Computed values

According to DFT-PBEsol, AuCu5Sn6 (P-3m1) (-0.75% uniaxial strain along [0001]) has a DOS within ~0.4 eV of EF of 0.321 states/eV per atom, a ΔE vs. the undeformed cell of 0.555 meV per atom and a tension-positive uniaxial stress of -1.080 GPa. At the PET-OMAD-S (machine-learned potential) level, laurite (RuS2) (uniaxially strained by -4.5% along [111]) shows a ΔE vs. the undeformed cell of 22.68 meV per atom and a tension-positive uniaxial stress of -11.06 GPa. At the DFT (LDA) level, olivine-type LiCoPO4 (uniaxially strained by +3% along [010]) shows a magnetic moment of 0.43 μB/atom. Measurements on unstrained LiCoPO4 (olivine, orthorhombic, Pnma) find a saturation moment per atom of 0.5143 μB (along b, pulsed-field magnetization). At the r2SCAN+rVV10 level, Si2CO6 (C222, No. 21) (remark: doubtful) shows an orientationally averaged effective hole mass (harmonic average) of 2.463 m_0. At the DFT-r2SCAN level, TaNb5As3P3 (Cm, No. 8) shows a V/N of 16.7 Å³ per atom. According to DFT-PBEsol, TaNb4CrN6 (P3m1, No. 156) (+1.6% strain along [11-20], no Poisson relaxation) has a DOS within ~0.4 eV of EF of 0.310 states/eV per atom, a ΔE vs. the undeformed cell of 4.669 meV per atom and a tension-positive uniaxial stress of 9.411 GPa. At the MACE-MPA-0 (machine-learned potential) level, Zr3Si3N8 (C2) shows a Voigt–Reuss–Hill shear modulus of 57.88 GPa, an aggregate Young's modulus Y (VRH) of 152.8 GPa, a Poisson's ratio from the Hill-averaged bulk and shear moduli of 0.320, a polycrystalline P-wave velocity of 6.904 km/s, a shear sound speed (polycrystalline) of 3.554 km/s and a Debye temperature (elastic) of 515.2 K. According to PET-OMat-S (machine-learned potential), Sb3B5N8 (P3m1, No. 156) (remark: doubtful: it includes the strain energy of another functional's geometry) has an E_form of 0.16 eV per atom. According to PBE+D3(BJ), ordered Hf0.5Ti0.5I4 (C2, No. 5) has a calculated minimum direct band gap of 1.038 eV. At the MACE-MPA-0 (machine-learned potential) level, PdCuSn8 (C222, No. 21) (uniaxially strained by +2.4% along [100]) shows a V/N of 24.8 Å³ per atom. According to DFT (LDA), a free-standing 2D crystal of SnGeSSe (remark: doubtful) has an ionization energy of 4.84 eV. According to SevenNet-0 (machine-learned potential), Tl2PbSnF6 (P4/mmm) has a lowest zone-centre optic mode frequency (negative when imaginary) of -135.2 cm^-1. According to DFT-PBEsol, Sr2BiTaO6 (Pmm2, No. 25) (external pressure of 6 GPa) has a calculated bandgap energy of 1.58 eV. According to DFT-r2SCAN, 2H-GaP (remark: without LO-TO splitting) has a highest-frequency Γ mode without LO–TO splitting of 379 cm^-1. In the lab, GaP (zincblende, F-43m) shows a highest zone-centre phonon of 365 cm⁻¹ (quoted experimental phonon frequency). According to DFT-PBEsol, ordered Si0.5Ge0.5 (I-4m2, No. 119) (lattice parameters set to SiSn values) has a mean nearest-neighbour (NN) spacing of 2.754 Å and a ⟨dNN⟩ (Ge site, 6-fold coordination) of 2.833 Å. At the PBE+D3(BJ) level, MoSeTe (P63mc) (+1% biaxial strain in the (0001) plane) shows a V/N of 22.1 Å³ per atom. According to MACE-MPA-0 (machine-learned potential), Li2Sc2SiGe3O12 (P1, No. 1) has an E_form of -2.56 eV per atom. At the DFT-PBEsol level, Al2PAs (R3m) (+3.6% shear strain between [0001] and [1-100]) shows a ΔE vs. the undeformed cell of 3.187 meV per atom and a σ_shear of 1.298 GPa. According to GFN1-xTB (tight binding), ordered InAs0.5P0.5 (P-4m2, No. 115) (remark: without LO-TO splitting) has a highest-frequency Γ mode without LO–TO splitting of 327 cm^-1. At the PET-OMat-S (machine-learned potential) level, BiVSe4 (P21/m, No. 11) (relaxed from P21) shows a Debye temperature (elastic) of 87.18 K. At the PET-OMat-S (machine-learned potential) level, PtNiGeSi (Pm, No. 6) (+2% (100) biaxial strain) shows a ΔE vs. the undeformed cell of 5.449 meV per atom and an average in-plane stress (σxx + σyy)/2 (tensile > 0) of 2.919 GPa. According to DFT-PBE, CrSb (Pnma, No. 62) (external pressure of 10 GPa) has a V/N of 18.1 Å³ per atom. Measurements on CrSb (P63/mmc) at ambient pressure find a volume of 19.88 Å³/atom (diffraction). At the DFT-r2SCAN level, SrNaIn2 (Fm-3m, No. 225) (uniaxially strained by -2.4% along [110]) (remark: without LO-TO splitting) shows a highest-frequency Γ mode without LO–TO splitting of 161 cm^-1. According to PET-OMAD-S (machine-learned potential), ordered Na0.5Li2.5P (P3m1, No. 156) (-2% (0001) biaxial strain) has a V/N of 15.4 Å³ per atom.